ordered Hf0.75Ti0.25P (No. 13) by r2SCAN -> DOS within ~0.4 eV of E_F 0.485 states/eV per atom, structural energy difference relative to the P-6m2 form 79.59 meV/atom
Pt5Cu2Al7 (No. 65) by r2SCAN -> DOS within ~0.4 eV of E_F 0.229 states/eV per atom
Mn2Fe3Ge (No. 194) by HSE06 -> DOS within ~0.4 eV of E_F 0.488 states/eV per atom, degree of spin polarisation around E_F -40.66 %, largest local magnetic moment (spin contribution) 4.134 Bohr magnetons
MnFe2SiGe (P2/m) by r²SCAN+rVV10 -> DOS within ~0.4 eV of E_F 0.588 states/eV per atom, degree of spin polarisation around E_F -30.66 %, largest local magnetic moment (spin contribution) 3.434 Bohr magnetons
Cd3SnPb2As3Sb3 (No. 8) by PBEsol -> DOS within ~0.4 eV of E_F 0.175 states/eV per atom, Voigt–Reuss–Hill shear modulus 14.20 GPa, Young's modulus (Voigt–Reuss–Hill average) 38.34 GPa, Voigt-Reuss-Hill Poisson ratio ν_VRH 0.350, v_L (polycrystal) 3.111 km/s, polycrystalline transverse sound velocity 1.493 km/s
Ba5ZnCd5 (No. 38), +2% isotropic strain within the (001) plane by HSE06 -> DOS within ~0.4 eV of E_F 0.793 states/eV per atom, energy relative to the unstrained structure 3.075 meV/atom, mean in-plane normal stress in the tension-positive convention 0.655 GPa
Y9Al3SO2 (No. 164) by HSE06 -> DOS within ~0.4 eV of E_F 0.551 states/eV per atom
KCoF3 (No. 123), +0.75% [001] uniaxial strain by r2SCAN -> DOS within ~0.4 eV of E_F 0.694 states/eV per atom, largest local magnetic moment (spin contribution) 2.732 Bohr magnetons, energy relative to the unstrained structure 0.097 meV/atom, tension-positive uniaxial stress 1.079 GPa [observed: unstrained KCoF3 (P4/mmm): ordered moment 3.33 μB (powder, for Co, neutron diffraction)]
Zr3Ti2Si3 (No. 63), -0.5% isotropic strain within the (100) plane by r2SCAN -> DOS within ~0.4 eV of E_F 0.762 states/eV per atom
Fe2Pt5Zn (No. 139), ↑↓↑↓ spin stacking of (100) planes by r2SCAN -> DOS within ~0.4 eV of E_F 0.552 states/eV per atom, largest local magnetic moment (spin contribution) 3.385 Bohr magnetons, energy relative to the ferromagnetically initialized state 50.97 meV per Fe atom
TaNb2MoC4 (No. 2), P-1 ordering by HSE06 (remark: doubtful: the cells may differ in a second way, such as a distortion that only some of them made, so their differences needn't come from the stated change) -> DOS within ~0.4 eV of E_F 0.227 states/eV per atom
RuIrO4 (No. 31), +1.2% isotropic strain within the (001) plane by PBEsol (remark: doubtful: the average over energy may be far from the value at the Fermi level itself, and can even change the other way) -> DOS within ~0.4 eV of E_F 0.520 states/eV per atom
Ti6CrOsRu4 (No. 71) by HSE06 -> DOS within ~0.4 eV of E_F 0.306 states/eV per atom, degree of spin polarisation around E_F -54.14 %, largest local magnetic moment (spin contribution) 3.060 Bohr magnetons
VTi2Si3C6 (No. 156), at 8 GPa by HSE06 -> DOS within ~0.4 eV of E_F 0.176 states/eV per atom
Si5C (Fmmm) by optB88-vdW -> DOS within ~0.4 eV of E_F 0.135 states/eV per atom
Ge8SiC7 (No. 156) by GFN1-xTB (tight binding) (remark: doubtful: it relaxed to a cell whose proportions differ from the given one's by over 8%) -> DOS within ~0.4 eV of E_F 0.250 states/eV per atom
Cu4In3Sn3Sb2 (No. 160) by r2SCAN -> DOS within ~0.4 eV of E_F 0.363 states/eV per atom
CaRuNi3O8 (No. 166) by r2SCAN -> DOS within ~0.4 eV of E_F 0.314 states/eV per atom, degree of spin polarisation around E_F 27.02 %, largest local magnetic moment (spin contribution) 1.911 Bohr magnetons
VSnPtSe6 (No. 8), nonmagnetic calculation by mBEEF -> DOS within ~0.4 eV of E_F 0.479 states/eV per atom
Y2FeCoGe4 (No. 5) by HISS -> DOS within ~0.4 eV of E_F 0.383 states/eV per atom
Cu4P6N12O (No. 217) by r2SCAN -> DOS within ~0.4 eV of E_F 0.402 states/eV per atom, degree of spin polarisation around E_F -73.20 %, largest local magnetic moment (spin contribution) 0.555 Bohr magnetons
Co6NiGe4 (P3m1) by optB86b-vdW -> DOS within ~0.4 eV of E_F 1.096 states/eV per atom, degree of spin polarisation around E_F -30.69 %, largest local magnetic moment (spin contribution) 1.020 Bohr magnetons
TaNb5C3S6 (Cm) by r2SCAN -> DOS within ~0.4 eV of E_F 0.271 states/eV per atom
NbP (No. 62) by LDA -> DOS within ~0.4 eV of E_F 0.513 states/eV per atom
Ba2Ir3O8 (No. 12), +2.4% isotropic strain within the (001) plane by optB88-vdW (remark: doubtful: the average over energy may be far from the value at the Fermi level itself, and can even change the other way) -> DOS within ~0.4 eV of E_F 0.487 states/eV per atom
VRu2Ga (Fm-3m) by r2SCAN -> DOS within ~0.4 eV of E_F 0.241 states/eV per atom
Ca2LaYIn4Si4 (No. 12) by PBEsol -> DOS within ~0.4 eV of E_F 0.385 states/eV per atom, Voigt–Reuss–Hill shear modulus 34.10 GPa, Young's modulus (Voigt–Reuss–Hill average) 84.99 GPa, Voigt-Reuss-Hill Poisson ratio ν_VRH 0.246, v_L (polycrystal) 4.460 km/s, polycrystalline transverse sound velocity 2.587 km/s
Ti4CdAg (No. 59) by r2SCAN -> DOS within ~0.4 eV of E_F 0.779 states/eV per atom, Voigt–Reuss–Hill shear modulus 42.37 GPa, Young's modulus (Voigt–Reuss–Hill average) 112.3 GPa, Voigt-Reuss-Hill Poisson ratio ν_VRH 0.325, v_L (polycrystal) 5.026 km/s, polycrystalline transverse sound velocity 2.559 km/s
SrCd2YTe4 (No. 74), ordered, space group Imma, 46% unlike pairs by HSE06 (remark: doubtful: the average over energy may be far from the value at the Fermi level itself, and can even change the other way) -> DOS within ~0.4 eV of E_F 0.326 states/eV per atom
Au7In2Ga2 (No. 12), at 15 GPa by PBEsol -> DOS within ~0.4 eV of E_F 0.278 states/eV per atom
BaFe4O7 (No. 176) by vdW-DF (remark: not the ground state) -> DOS within ~0.4 eV of E_F 0.844 states/eV per atom, degree of spin polarisation around E_F -24.75 %, largest local magnetic moment (spin contribution) 3.616 Bohr magnetons
HfTi3CN2 (No. 1), -1.6% [100] uniaxial strain by r²SCAN+rVV10 -> DOS within ~0.4 eV of E_F 0.328 states/eV per atom